Task: estimate the hybrid DFT (HSE06) result for AlLaSn [I4/mmm] (remark: doubtful: the average over energy may be far from the value at the Fermi level itself, and can even change the other way).
Answer: electronic DOS in a window of about ±0.2 eV centered on the Fermi energy 0.477 states/eV per atom

Task: estimate the DD-RSH-CAM result for ordered Mg0.75Zn0.25O [P4/nmm].
Answer: calculated electronic band gap 6.33 eV

Task: estimate the DFT (r2SCAN) result for ordered Ge0.5Si4.5C [Pmm2] (under uniaxial strain of +1.6% in the [100] direction).
Answer: lowest zone-center optical phonon frequency (negative if imaginary) 89.96 cm^-1

Q: What does r²SCAN+SOC give for AlZnAuTi [Pmmm]?
A: The cell volume per atom is 15.5 Å3/atom.

Q: What does r²SCAN+D4 give for SrSiO3 [Pm-3m] (at 10 GPa)?
A: The cell volume per atom is 9.3 Å3/atom.
When SrSiO3 (C2/c) at ambient pressure is measured, the volume is 14.87 Å³/atom (293 K, diffraction).

Task: estimate the hybrid DFT (HSE06) result for KMg4SbBi2 [P4/mmm].
Answer: calculated electronic band gap 1.16 eV

Task: estimate the SevenNet-l3i5 (machine-learned potential) result for Zn2Ru3Si [Cmmm].
Answer: formation energy -0.19 eV atom⁻¹

Q: What does DFT-PBEsol give for B4P3Sb [Amm2] (under uniaxial strain of +0.75% in the [100] direction)?
A: The calculated minimum vertical band gap is 0.557 eV.

Q: What does r²SCAN+SOC give for Ta2WRu [Fm-3m]?
A: The electronic DOS in a window of about ±0.2 eV centered on the Fermi energy is 0.319 states/eV per atom.

Task: estimate the DFT-PBEsol result for RbSbO2 [C2/c].
Answer: calculated electronic band gap 2.12 eV

Task: estimate the evGW@r²SCAN result for K4NiSb2S8 [P-1] (on the lattice of K4NiP2S8).
Answer: calculated electronic band gap 3.54 eV

Task: estimate the OFR2 result for InKSe [Cmcm] (cell parameters taken from KAuSe).
Answer: calculated electronic band gap 0.00 eV

Task: estimate the hybrid DFT (HSE06) result for CaZn2P2 [P-3m1] (+1.5% uniaxial strain along [11-20]).
Answer: calculated electronic band gap 1.34 eV

Q: What does PET-OMAD-S (machine-learned potential) give for Ru2ZrGe [P4/mmm]?
A: The Voigt–Reuss–Hill shear modulus is 99.28 GPa, the Hill-averaged Young's modulus is 257.1 GPa, the elastic stiffness constant C11 is 321.6 GPa, the elastic stiffness constant C12 is 154.6 GPa, the elastic stiffness constant C13 is 147.3 GPa and the elastic stiffness constant C33 is 337.1 GPa.

Q: What does PET-OMAD-S (machine-learned potential) give for Mg5SrN2Sb2 [I4/mmm]?
A: The B0 is 73 GPa.

Q: What does DFT (r2SCAN) give for Hf2ZrPd3Zn6 [Imm2]?
A: The electronic DOS in a window of about ±0.4 eV centered on the Fermi energy is 0.397 states/eV per atom.

Task: estimate the DFT (r2SCAN) result for RhIrMo2 [P4/mmm] (+1.6% (001) biaxial strain).
Answer: ε⊥ (normal to the (001) plane) -1.200 %

Q: What does hybrid DFT (HSE06) give for W6B3C [Amm2]?
A: The calculated electronic band gap is 0.00 eV.

Q: What does hybrid DFT (HSE06) give for kesterite ZnCu2GeTe4 (-1.5% (001) biaxial strain)?
A: The cell volume per atom is 27.1 Å3/atom.

Task: estimate the PBEsol+DMFT result for RhMnTiGe [F-43m].
Answer: largest local d moment surviving at long times in the paramagnet 0.084 μB and maximum instantaneous local moment of a d shell 1.805 μB

Q: What does DFT (r2SCAN) give for AlSiP [Cm]?
A: The unit cell dimension a is 6.676 Å, the cell parameter along the b axis is 3.859 Å, the cell parameter along the c axis is 9.818 Å, the mass per unit volume is 2.320 g/cm3, the average nearest-neighbour interatomic distance is 2.338 Å and the mean interatomic distance between silicon and its 4 nearest neighbouring atoms is 2.367 Å.

Task: estimate the PET-MAD-S 1.6 (machine-learned potential) result for ordered PdGe0.2Si0.8 [P4/mmm].
Answer: lowest zone-center optical phonon frequency (negative if imaginary) 12.69 cm^-1

Q: What does DFT (LDA) give for Pd5ZnSe [P4/mmm] (remark: doubtful: it includes the strain energy of another functional's geometry)?
A: The formation energy is -0.30 eV atom⁻¹.

Task: estimate the DFT (r2SCAN) result for MnAu2GeS4 [I-4].
Answer: cell volume per atom 21.6 Å3/atom

Q: What does hybrid DFT (HSE06) give for AlYO3 [R-3c] (+1.2% (0001) biaxial strain)?
A: The calculated electronic band gap is 6.69 eV.

Q: What does DFT-PBEsol give for LaTi3 [Cmmm]?
A: The formation energy is 0.31 eV atom⁻¹.

Task: estimate the r²SCAN+rVV10 result for MnSe2 [P63/mmc] (remark: not the ground state; without LO-TO splitting).
Answer: maximum zone-center phonon frequency (no LO-TO splitting) 279 cm^-1

Task: estimate the DFT-PBEsol result for ReW2 [Cmmm].
Answer: cell volume per atom 15.3 Å3/atom

Q: What does PET-MAD-S 1.6+D3(BJ) (machine-learned potential) give for CaCs2H2F2 [I4/mmm]?
A: The formation energy is -2.03 eV atom⁻¹.

Task: estimate the DD-r²SCANH result for ZnLiAs [F-43m] (cell parameters taken from LiZnP).
Answer: calculated minimum vertical band gap 2.292 eV
In experiments on unstrained ZnLiAs (F-43m), the band gap is 1.5 eV (direct).

Q: What does PET-OMat-S (machine-learned potential) give for GaB3PAs3 [Cm]?
A: The Voigt–Reuss–Hill shear modulus is 83.81 GPa, the Hill-averaged Young's modulus is 200.3 GPa, the Poisson's ratio (Hill) is 0.195, the Vickers hardness predicted by an empirical model is 12.65 GPa, the vL (polycrystal) is 6.791 km s⁻¹ and the vt (polycrystal) is 4.179 km s⁻¹.

Q: What does OFR2 give for LaMo2Si2C [P4/mmm]?
A: The cell volume per atom is 16.2 Å3/atom.